DFT results

cubic caesium silver bismuth bromide, +2.4% biaxial strain in the (001) plane
functional: HSE06@PBE
computed minimum direct band gap: 3.206 eV
measured: Cs2AgBiBr6 (Fm-3m): smallest direct gap = 2.5 eV (film, optical absorption)